DFT results

At the GGA-PBEsol level, L12 Pt$_3$Hf in Pm-3m shows a volume of 15.8 Å^3/atom. As measured, Pt3Hf (P63/mmc) has a volume of 15.83 Å³/atom (diffraction).
At the HSE level, PbGe7 in P-4m2 shows a bulk modulus of 62 GPa.
According to GGA-PBEsol, ZnS in P3m1 (-1% biaxial strain in the (10-10) plane) has a strain energy per atom of 1.681 meV atom⁻¹ and a direction-averaged in-plane stress σ$_{ip}$ (positive for tension) of -1.406 GPa.
According to r²SCAN, B$_4$P$_2$AsSb in P-4m2 (-3% uniaxial strain along [001]) has a strain energy per atom of 10.44 meV atom⁻¹ and a uniaxial tensile stress (negative in compression) of -7.977 GPa.
At the GGA-PBEsol level, LiCuS in P63/mmc shows a ΔH$_f$ of -0.73 eV/atom.
According to GGA-PBEsol, rock-salt hafnium(IV) carbide in Fm-3m has a volume of 12.2 Å^3/atom.
According to rev-vdW-DF2, GeAlSbSe in P3m1 has a frequency of the lowest Γ-point optical mode (negative values denote imaginary frequencies) of 50.22 cm⁻¹.
According to PET-OMat-S+D3(BJ) (machine-learned potential), Mg4BiSbN6 in Cm has a volume of 14.0 Å^3/atom.
At the LDA level, RbCsTe in P4$_2$/mmc shows a transverse wave speed c$_T$ in a polycrystalline solid of 0.976 km s⁻¹ and a θ$_D$ from elastic constants of 89.78 K.
At the r²SCAN level, C40 vanadium disilicide in P6$_4$22 shows a volume of 12.5 Å^3/atom. In the lab, it shows a volume of 12.82 Å³/atom (diffraction).
At the rMS-RPBEl level, GaFe$_2$B$_2$ in Cmmm shows a magnetization M of 0.59 Bohr magnetons per atom.
At the TASK level, Y2In2AlN5 in R-3m (+1.5% shear strain between [0001] and [11-20]) shows a calculated lowest direct bandgap of 2.612 eV.
At the HISS level, In$_2$Ni$_4$Au$_2$BC in I4/mmm shows a calculated bandgap energy of 0.00 eV.
At the HSE level, Al$_2$VHf in I4/mmm shows a volume of 16.4 Å^3/atom.
According to GGA-PBEsol, RuNbAs in F-43m has an ε(0) of 36.1.
At the r²SCAN level, Al$_4$Cu$_5$Ta in P4/mmm shows a volume of 13.3 Å^3/atom.
According to HSE, In2Al2NSb3 in Pmm2 (remark: doubtful: it includes the strain energy of another functional's geometry) has a ΔH$_f$ of -0.02 eV/atom.
According to PET-OMat-S (machine-learned potential), ordered Cs$_{0.75}$Rb$_{0.25}$I in Cmmm (remark: without LO-TO splitting) has an ω$_{max}$(Γ) of 65 cm⁻¹.
According to GGA-PBEsol, Zr$_2$Sc in I4/mmm has a ΔH$_f$ of 0.03 eV/atom.
According to HSE, Pb3SnS4 in R-3m has a ΔH$_f$ of -0.51 eV/atom.
At the GGA-PBEsol level, Lu3ScB8 in P6/mmm (remark: without LO-TO splitting) shows an ω$_{max}$(Γ) of 737 cm⁻¹.
At the HSE level, TaHfCSb in P6$_3$mc shows a ΔH$_f$ of -0.67 eV/atom.
At the r²SCAN level, TaTl$_2$KO$_4$ in Cm shows an ε(0) of 12.6.
At the ωB97X level, LiCo2GaSe4 in I-42m shows a calculated bandgap energy of 7.78 eV.